crystal & space group & case & method & remark & result & experiment \\
\hline
C₁₄H₁₄N₄O₆ & P1̄, no. 2 & under uniaxial strain of -1.5% in the [100] direction & PET-MAD-S 1.6+D3(BJ) (machine-learned potential) & without LO-TO splitting & maximum zone-center phonon frequency (no LO-TO splitting) 3462 cm-1 & - \\
beta-KrF₂ & - & under an applied pressure of 8 GPa & r2SCAN+D3(BJ) & - & lowest zone-center optical phonon frequency (negative if imaginary) -49.33 cm-1 & - \\
PbLaFeSnO6 & Pc & - & PET-OMat-S (machine-learned potential) & not the ground state & bulk modulus K 148 GPa & - \\
L12 TaRh₃ & Pm3̄m, no. 221 & - & mBEEF & - & formation energy -0.68 eV per atom & - \\
C₁₆H₁₀HgN₄S₄ & C2, no. 5 & - & LDA & - & theoretical band-gap energy 2.08 eV & - \\
Hf₇AlC₂N₂ & Pmm2, no. 25 & (001) plane strained biaxially by -1.5% & HSE06 & - & average DOS within approximately ±0.4 eV of the Fermi level 0.323 states/eV per atom & - \\
Ba2Sc2O5 & P4/mmm & - & PBEsol & - & theoretical smallest direct gap 1.472 eV & - \\
RuRhNi₂Cu₈ & I4/mmm, no. 139 & - & HSE06 & doubtful & cell volume per atom 12.2 Å^3/atom & - \\
ScTiRu₆B & P4₂/mmc, no. 131 & - & r²SCAN & doubtful: two programs disagree under PBEsol & index of refraction at 589 nm 4.111 & - \\
monoclinic Cu₂GeS₃ & - & - & r²SCAN & - & mh* (harmonic average over directions) 0.303 m_0 & - \\
Pd4Cu3Sn2 & C2/m & - & HSE06 & - & cell volume per atom 15.1 Å^3/atom & - \\
TiZr3SiGe & P-6m2 & - & RPA@r2SCAN & - & formation energy -0.58 eV per atom & - \\
NiPd₂Co & I4/mmm, no. 139 & - & PBEsol & - & theoretical band-gap energy 0.00 eV & - \\
HfFe₆Ge₆ & P6/mmm, no. 191 & - & PBEsol & - & a 4.965 Å; c 7.951 Å; density 9.287 g/cc; mean nearest-neighbour distance 2.479 Å; minimum first-shell distance around Ge 2.443 Å; maximum first-shell bond length around germanium 2.713 Å & a = 5.025, c = 8.015 Å (diffraction) \\
Hf₄GaO₈ & F4̄3m, no. 216 & (001) plane strained biaxially by -0.5% & vdW-DF3-opt2 & - & average DOS within approximately ±0.4 eV of the Fermi level 0.231 states/eV per atom & - \\
rock-salt NaF & - & (001) plane strained biaxially by -1.6% & PBEsol & - & mh* (harmonic average over directions) 2.287 m_0; elastic strain energy 3.055 meV per atom; ⟨σ∥⟩ (tension positive) -2.112 GPa & - \\
Ag₈Ge & I4/mmm, no. 139 & - & GFN1-xTB (tight binding) & - & elastic constant C44 29.24 GPa; Poisson's ratio (Hill) 0.426; longitudinal wave speed cL in a polycrystal 3.749 km s⁻¹; polycrystalline shear wave velocity 1.343 km s⁻¹; Debye temperature from elastic constants 171.4 K & - \\
La₄AlSiNO₈ & P2₁/c, no. 14 & - & r²SCAN & - & lowest zone-center optical phonon frequency (negative if imaginary) 67.23 cm-1 & - \\
C₄H₁₂Si & Pnma, no. 62 & under an applied pressure of 8 GPa & rVV10 & - & mh* (harmonic average over directions) 1.342 m_0 & - \\
AgGe & P6/mmm, no. 191 & - & PBEsol & - & cell volume per atom 19.9 Å^3/atom & - \\
body-centered cubic Ta & - & - & r2SCAN+SOC & - & theoretical band-gap energy 0.00 eV & band gap 0 eV (a metal, no gap) \\
CuAlGaTe4 & P222 & - & LDA & - & average DOS within approximately ±0.2 eV of the Fermi level 0.489 states/eV per atom & - \\
EuMg5 & C2/m & - & HSE06 & - & theoretical band-gap energy 0.00 eV & - \\
SnS₃ & P2₁/m, no. 11 & under an applied pressure of 1.5 GPa & TASK & - & photon energy at which the absorption coefficient reaches 10 μm⁻¹ 1.163 eV; reflectance (589 nm) 35.73 %; index of refraction at 589 nm 3.259; k (589 nm) 1.464; index of refraction at 193 nm 1.936; k (193 nm) 1.466 & - \\